DFT results

We ran PBE+D4 on a two-dimensional (2D) nanosheet of ordered InTe0.25S0.25Se0.5 [Cm] (2 layers) (remark: doubtful) and found that its E_vac − E_CBM is 4.99 eV.
We ran DFT (PBEsol) on the (10-11) face of barium phosphide Ba2P [R-3m] (15.6 Å film) and found that its mean nearest-neighbour distance is 3.090 Å, its vertical distance between the film's topmost and bottommost nuclei is 13.21 Å and its closest atom–atom distance is 3.018 Å.
When a (110)-oriented L10 PtMn surface (10.1 Å film) is calculated with DFT (PBEsol) (remark: not the ground state), the net magnetic moment μ is 2.18 Bohr magnetons per atom.
When L10 CuNi [P4/mmm] is calculated with DFT (PBE) (remark: doubtful), the D(E) averaged from about 0.4 eV below to about 0.4 eV above EF is 1.157 states/eV per atom, the spin polarization P close to the Fermi level is -16.94 %, the maximum spin magnetic moment on a single atom is 0.145 μ_B and the mixing enthalpy (reference states: Ni and Cu, both in space group Fm-3m) is 49.35 meV atom⁻¹.
When Al at the Mg position (AlMg) in MgCu4Sn intermetallic [F-43m] (1 in 4) is calculated with DFT (PBEsol), the D(E) averaged from about 0.4 eV below to about 0.4 eV above EF is 0.174 states/eV per atom.
We ran DFT (PBEsol) on rhombohedral K2Sn2O3 [R-3m] and found that its mean atomic volume is 21.1 A^3/atom. Experiment gives it a volume of 21.28 Å³/atom (diffraction).
We ran DFT (PBE) on In2PN [P3m1] and found that its unit cell dimension a is 3.877 Å and its lattice parameter c is 6.448 Å.
We ran PET-OMat-S (machine-learned potential) on the zirconium niobium nitride ZrNbN2 [P-6m2] and found that its heat of formation is -1.41 eV per atom.